{"formula": "rhombohedral La2OSeF2", "sg": "R-3m", "xc": "SevenNet-l3i5 (machine-learned potential)", "elastic constant C44 [GPa]": 37.17, "Poisson's ratio (Hill average)": 0.302, "longitudinal speed of sound in a polycrystal [km/s]": 4.833, "transverse speed of sound in a polycrystal [km/s]": 2.575, "elastic Debye temperature [K]": 323.1}
{"formula": "tetragonal ordered Sr0.5Ca0.5CuSi", "sg": "P4mm", "xc": "HSE06", "formation energy [eV per atom]": -0.32}
{"formula": "hexagonal HfAgIn", "sg": "P6_3/mmc", "case": "lattice fixed to that of HfPdIn", "xc": "WC", "density of states within about 0.2 eV of the Fermi level [states/eV per atom]": 0.618}
{"formula": "orthorhombic B3As2Sb", "sg": "Imm2", "case": "+1.5% [010] uniaxial strain", "xc": "DD-r2SCANH", "theoretical band gap [eV]": 1.32}
{"formula": "tetragonal CeRuAsO", "sg": "P4/nmm", "xc": "HSE06", "theoretical band gap [eV]": 0.00}
{"formula": "MgHg2SSe2", "sg": "P3m1", "xc": "WC", "density of states within about 0.2 eV of the Fermi level [states/eV per atom]": 0.347}
{"formula": "rhombohedral Ca2AuB", "sg": "R3m", "xc": "LDA", "resistivity times mean free path, ρλ (in the basal plane) [10⁻¹⁶ Ω m²]": 15.43}
{"formula": "tetragonal NaGaO2", "sg": "I-42d", "xc": "HISS", "theoretical band gap [eV]": 5.57}
{"formula": "monoclinic As3PTe6", "sg": "Cm", "xc": "r2SCAN+D3(BJ)", "remark": "doubtful", "hole mass (harmonic mean over directions) [m_e]": 0.160}
{"formula": "tetragonal ordered Sr0.8Ba0.2S", "sg": "I4/mmm", "xc": "HSE06", "lowest optical phonon at the zone centre (negative if imaginary) [cm⁻¹]": 48.14}
{"formula": "monoclinic V10CuAg", "sg": "C2/m", "xc": "PET-MAD-S 1.6 (machine-learned potential)", "volume [Å³ per atom]": 13.5}
{"formula": "trigonal Cd2Al2Se3Te2", "sg": "P-3m1", "xc": "HSE06+D3", "remark": "without LO-TO splitting", "highest zone-center phonon frequency [cm⁻¹]": 464}
{"formula": "Mg2YAg3", "sg": "P4/mmm", "xc": "HSE12s", "bulk modulus [GPa]": 59}
{"formula": "hexagonal Al5C3N", "sg": "P6_3mc", "xc": "evGW0@r2SCAN", "theoretical band gap [eV]": 1.70, "observed": "Al5C3N (alloy, P63/mmc): band gap = 2.2 eV"}
{"formula": "thortveitite (Sc2Si2O7)", "case": "+2.4% biaxial (001) strain at constant perpendicular cell length", "xc": "HSE06", "theoretical smallest direct gap [eV]": 6.369}
{"formula": "orthorhombic Y2Ag3Pt3P2", "sg": "Fmm2", "xc": "WC", "volume [Å³ per atom]": 18.2}
{"formula": "InGaTe2", "sg": "R-3m", "xc": "r²SCAN", "density of states within about 0.2 eV of the Fermi level [states/eV per atom]": 0.424, "mean Fermi velocity [10⁵ m/s]": 8.643, "Drude plasma energy (mean over directions) [eV]": 6.006, "Drude plasma energy (in the basal plane) [eV]": 6.076, "Drude plasma energy (along c) [eV]": 5.865, "resistivity times mean free path, ρλ (mean over directions) [10⁻¹⁶ Ω m²]": 13.55}
{"formula": "cubic V6RhGa", "sg": "Pm-3", "xc": "HSE06", "theoretical band gap [eV]": 0.00}
{"formula": "rhombohedral GaGeSb2", "sg": "R-3m", "xc": "GGA-PBEsol", "density of states within about 0.2 eV of the Fermi level [states/eV per atom]": 0.498, "mean Fermi velocity [10⁵ m/s]": 11.20, "shear modulus (Hill average) [GPa]": 25.81, "Young's modulus (Hill average) [GPa]": 68.60, "elastic constant C11 [GPa]": 100.9, "elastic constant C12 [GPa]": 42.34}
{"formula": "Ba2MgCl6", "sg": "P-62m", "xc": "r2SCAN+D3(BJ)", "mean electron effective mass [electron masses]": 0.56}
{"formula": "monoclinic PoCl", "sg": "C2/m", "case": "+1.5% isotropic strain within the (001) plane", "xc": "r2SCAN+D3(BJ)", "lattice constant a [Å]": 13.91, "lattice constant b [Å]": 4.311, "lattice constant c [Å]": 10.27, "density [g/cm³]": 6.426, "mean distance to the nearest neighbour [Å]": 2.752, "shortest distance from Po to its first shell of neighbours [Å]": 2.555}
{"formula": "2H-WSe2", "case": "+6.75% [1-100]/[11-20] shear strain", "xc": "GFN1-xTB (tight binding)", "remark": "without LO-TO splitting", "highest zone-center phonon frequency [cm⁻¹]": 311, "observed": "unstrained WSe2 (P63/mmc): highest zone-centre phonon = 310 cm⁻¹ (resonant Raman scattering)"}
{"formula": "monoclinic TiMo2CN2", "sg": "Cm", "xc": "GGA-PBEsol", "lattice constant a [Å]": 7.433, "lattice constant b [Å]": 2.857, "lattice constant c [Å]": 5.677, "density [g/cm³]": 7.900, "mean distance to the nearest neighbour [Å]": 2.137, "β of the conventional cell [°]": 102.6}
{"formula": "ramsdellite TiO2", "sg": "Pnma", "case": "+1.2% biaxial strain in the (100) plane", "xc": "GFN1-xTB (tight binding)", "energy relative to the unstrained cell [meV/atom]": 1.982, "mean in-plane stress, positive in tension [GPa]": 2.673}